trigonal Al6P2As3Sb (space group P3m1), Te replacing As (site 3 of 3), 1 in 12 / DFT-LDA (remark: doubtful: it includes the strain energy of another functional's geometry) / substitution energy: 1.1 eV
orthorhombic Ta3O7F (space group Cmmm) / HSE / volume: 12 Å³ per atom
triclinic ordered Al0.625In0.125Ga0.25Sb0.5As0.5 (space group P1) / DFT-LDA (remark: doubtful: it includes the strain energy of another functional's geometry) / energy of formation: -0.1 eV per atom
Ti2V3Ir (space group R-3m) / GGA-PBEsol / volume: 15 Å³ per atom
beta-cristobalite SiO2 (space group I-42d), Nb replacing Si, 1 in 16 / HSE / computed widest gap near the Fermi level: 4.432 eV / computed gap between filled and empty levels: 2.299 eV / net spin moment of the cell: 1 μB [observed: undoped SiO2 (amorphous, fused silica): band gap 9.0 eV (298 K)]
Y3ScIr4 (space group P4/mmm), neutral Ir-on-Sc antisite, 32-atom cell / HSE12s / density of states within about 0.4 eV of the Fermi level: 0.347 states/eV per atom
tetragonal Au3SnSb2 (space group I4/mmm), (100) surface, 4.0 Å film / r2SCAN+SOC / computed band gap: 0.0 eV
wolframite-type InVO4, (001) surface, 9.8 Å film / rSCAN (remark: doubtful: it includes the strain energy of another functional's geometry) / surface energy: 1.1 J/m²
orthorhombic Pd3Se (space group Cmcm) / HSE / computed band gap: 0.0 eV
monoclinic As2Se3 (space group C2/m), Ga replacing As (3-fold site), 1 in 12 / r²SCAN (remark: doubtful: it includes the strain energy of another functional's geometry) / substitution energy: -0.8 eV
NiBi2O6 (space group P42/mnm), (001) surface, 14.7 Å film / DFT-LDA / work function: 5.4 eV
rhombohedral InAl6Sb7 (space group R3m), neutral Sb vacancy (site 6 of 7), 42-atom cell / r²SCAN / mean outward shift of the defect site's first shell of neighbours: -0.276 Å / largest shift of a host atom: 0.765 Å
SnZnS2, In substituting for Zn in a sheet, 1 in 8 / r2SCAN+D3(BJ)-ATM (remark: doubtful) / electron affinity: 4.6 eV
monoclinic ordered Sn0.5Si0.5Ge2C (space group Pm) / PET-OMat-S (machine-learned potential) (remark: doubtful: the cell and its end members may not have kept one structure) / energy of mixing from SnSi5C2 and SnGe5C2 in the Pmm2 structure: -3.842 meV/atom
monoclinic Ga3Al3P5As (space group P2), neutral Ga-on-Al antisite (next to 4 P), 24-atom cell, from the pure elements / PET-OMAD-S (machine-learned potential) / defect formation energy: 0.3 eV
cubic Co2Al3Si (space group Fd-3m), neutral Al-on-Si antisite, 24-atom cell, from the pure elements / PET-MAD-S 1.6 (machine-learned potential) / defect formation energy: 0.1 eV
HgZn2S3 (space group P21), (110) surface, 3.8 Å film / GGA-PBEsol / surface energy: 0.3 J/m²
Cd2HgSe2Te (space group Cm) / HSE / shortest distance between two atoms: 2.660 Å
tetragonal La2Au4CuGa3 (space group P-4m2), Co replacing Au (site 2 of 3), 1 in 16 / GGA-PBEsol / substitution energy: 1.0 eV
tetragonal Ti6TaMoCu4 (space group I4/mmm) / EAM (force field) (remark: doubtful: it relaxed to a cell whose proportions differ from the given one's by over 8%) / shear modulus (Hill average): 46.55 GPa / Young's modulus (Hill average): 124.4 GPa / highest zone-centre vibration of the computed cell: 275.9 cm⁻¹ / Poisson's ratio (Hill average): 0.336 / longitudinal speed of sound in a polycrystal: 5.099 km/s / transverse speed of sound in a polycrystal: 2.532 km/s
scheelite-type NaReO4, (001) surface, 8.7 Å film / HSE06@PBE / electron affinity: 4.0 eV
tetragonal MnCoPdNi (space group P42/mmc) / GGA-PBEsol / density of states within about 0.4 eV of the Fermi level: 1.287 states/eV per atom / spin polarisation near the Fermi level: -2.36 % / largest spin moment on one atom: 3.116 μB
tetragonal CaMg2Cu4 (space group I4/mcm), (101) surface, 11.1 Å film / GGA-PBEsol / density of states within about 0.2 eV of the Fermi level: 0.415 states/eV per atom
MgC2, slab cut parallel to the (110) plane, about 14 Å thick, with Si for the outermost C / HSEsol / ionization potential: 6.0 eV
orthorhombic ZrPdIn2 (space group Cmcm), (001) surface, 10.4 Å film / DFT-LDA / work function: 4.2 eV
tetragonal CaMoO4 (space group I41/amd) / GGA-PBEsol / energy of formation: -2.6 eV per atom [observed: CaMoO4 (I41/a): formation enthalpy -1545 kJ/mol (298.15 K, solution calorimetry and solubility)]
hexagonal BaMo3Te3 (space group P63/m), (0001) surface, 9.1 Å film / HSE (remark: doubtful: it includes the strain energy of another functional's geometry) / surface energy: 0.7 J/m²
monoclinic InAl2As2Sb (space group Pm), Ti replacing In (next to 3 As and 1 Sb), 1 in 4 / r²SCAN / substitution energy: 0.0 eV
Pd5Au4Ag2 (space group P-1), (010) surface, 14.5 Å film / r²SCAN / density of states within about 0.2 eV of the Fermi level: 0.516 states/eV per atom
orthorhombic IrIn3 (space group Pnma), (110) surface, 13.9 Å film / HSE / density of states within about 0.2 eV of the Fermi level: 0.284 states/eV per atom
TiAu2Cu (space group P4/mmm), (110) surface, 4.2 Å film / HSE (remark: doubtful) / net moment: 0.3 μB per atom
rhombohedral Bi3Se4 (space group R-3m), Al replacing Bi (site 2 of 2), 1 in 12 / r2SCAN+D3(BJ) / density of states within about 0.4 eV of the Fermi level: 0.411 states/eV per atom